Calculated properties

Calculations on HgSrO2 in R-3m (under biaxial strain of -0.75% in the (0001) plane) with DFT (LDA) yield a strain energy per atom of 0.723 meV per atom and a direction-averaged in-plane stress σ_ip (positive for tension) of -0.838 GPa.
With PET-OMat-S (machine-learned potential), we obtain for omega-Hf a Voigt–Reuss–Hill shear modulus of 51.94 GPa, an isotropic Young's modulus in the Voigt–Reuss–Hill (VRH) scheme of 132.1 GPa, a C11 of 173.5 GPa, a C12 of 73.81 GPa, a C13 of 38.45 GPa and a C33 of 217.4 GPa. Measurements on Hf (P63/mmc) find a Young's modulus of 141 GPa (97.0 wt% Hf, 2.8 wt% Zr). Measurements on Hf (hcp, P63/mmc) find a shear modulus of 56 GPa (polycrystal, 298 K).
Calculations on Be in P6_3/mmc (+2.4% strain along [0001], no Poisson relaxation) with DFT-PBEsol (remark: doubtful) yield a ρ(300 K) of 4 μΩ cm. Experimentally, unstrained Be (α hcp, P63/mmc) has a resistivity of 4 μΩ cm (293 K).
With DFT (r2SCAN), we obtain for AgCs2SbCl6 double perovskite (at 6 GPa) a m_h* (harmonic average over directions) of 0.317 m_0.
Calculations on YAgSn in P63mc with DFT-PBEsol yield a (ρλ)_c of 117.1 10⁻¹⁶ Ω m².
With PET-OMAD-S (machine-learned potential), we obtain for calcite-type CdCO3 a Voigt–Reuss–Hill shear modulus of 35.62 GPa, an isotropic Young's modulus in the Voigt–Reuss–Hill (VRH) scheme of 95.53 GPa, a C11 of 186.0 GPa, a C12 of 97.00 GPa, a C13 of 75.86 GPa and a C33 of 98.82 GPa.
With DFT-PBEsol, we obtain for AlB2N2P in P3m1 (under biaxial strain of -1.5% in the (0001) plane) a lowest zone-center optical phonon frequency (negative if imaginary) of 163.8 cm-1.
Calculations on GaSc2N3 in P-3m1 with DFT-PBEsol yield a cell volume per atom of 11 A^3/atom.
With rSCAN, we obtain for zinc-blende ZnSe in F-43m (+2% biaxial strain in the (111) plane) a cell volume per atom of 23 A^3/atom. Measurements on unstrained ZnSe (F-43m) find a volume of 22.55 Å³/atom (diffraction).
With LAK, we obtain for cubic BaF2 in Fm-3m (at 2.5 GPa) a cell volume per atom of 19 A^3/atom. In experiments on BaF2 (Fm-3m) at ambient pressure, the volume is 19.86 Å³/atom (diffraction).
With DFT-PBEsol, we obtain for CdPb2S3 in P-3m1 a K_0 of 67 GPa.
With HSE06@PBE, we obtain for villiaumite (NaF) (uniaxially strained by -1% along [111]) a calculated lowest direct band-gap energy E_dir of 8.455 eV. In experiments on unstrained NaF (Fm-3m), the band gap is 11.5 eV.
With DFT-PBE, we obtain for AlBN2 in P-4m2 (under biaxial strain of -1% in the (110) plane) a CBM effective mass of 0.42 m_0.
Calculations on LiBeSb in P4/nmm with DFT (LDA) yield a m_h* (harmonic average over directions) of 0.223 m_0, a Voigt–Reuss–Hill shear modulus of 24.53 GPa, an isotropic Young's modulus in the Voigt–Reuss–Hill (VRH) scheme of 62.33 GPa, a C11 of 130.1 GPa and a C12 of 7.23 GPa.
With DFT-PBEsol, we obtain for V2ZrC3 in I4/mmm a density of states N(E) averaged over approximately E_F ± 0.2 eV of 0.553 states/eV per atom, a Voigt–Reuss–Hill shear modulus of 183.8 GPa, an isotropic Young's modulus in the Voigt–Reuss–Hill (VRH) scheme of 449.3 GPa, a C11 of 502.9 GPa, a C12 of 182.8 GPa and a C13 of 116.4 GPa.
Calculations on AlSrGeH in P3m1 with DFT-PBEsol yield a CBM effective mass of 0.22 m_0.